formula, symmetry, system, experiment, theory, remark, volume [Å³/atom]
ilmenite-type sodium niobium oxide, No. 148, -, volume = 12.83 Å³/atom (diffraction), GGA-PBE, -, 13
molybdenum tantalum nitride (MoTaN2), No. 194, -, -, r²SCAN, -, 10
Gd12Fe6Sn intermetallic, No. 204, -, -, PBE+U, -, 25
titanium chromium nitride (TiCrN2), No. 164, under biaxial strain of -0.5% in the (0001) plane, -, GGA-PBEsol, -, 9
thallium aluminum selenide (TlAlSe2), No. 140, under biaxial strain of +1.5% in the (100) plane, -, PET-MAD-S 1.6 (machine-learned potential), -, 27
cadmium(II) chloride, No. 166, under biaxial strain of +2% in the (0001) plane, unstrained CdCl2 (R-3m): volume = 24.94 Å³/atom (diffraction), LDA, -, 24
Ge5C3, No. 38, pressure: 10 GPa, -, GFN1-xTB (tight binding), doubtful: it relaxed to a cell whose proportions differ from the given one's by over 8%, 15
ZrSeTe, No. 156, pressure: 2 GPa, -, PBE+D3(BJ), -, 25
HfZrS2Se2, No. 164, under biaxial strain of +1% in the (0001) plane, -, PBE+D3(BJ), -, 23
magnesium zinc oxide (MgZn3O4), No. 156, under biaxial strain of -0.5% in the (0001) plane, -, PET-MAD-S 1.6 (machine-learned potential), -, 12
Mo2S3Se, No. 156, -2% [0001] uniaxial strain, -, PBE+D3(BJ), -, 18
WMoN2, Pmm2, +1.5% uniaxial strain along [100], -, GGA-PBE, -, 10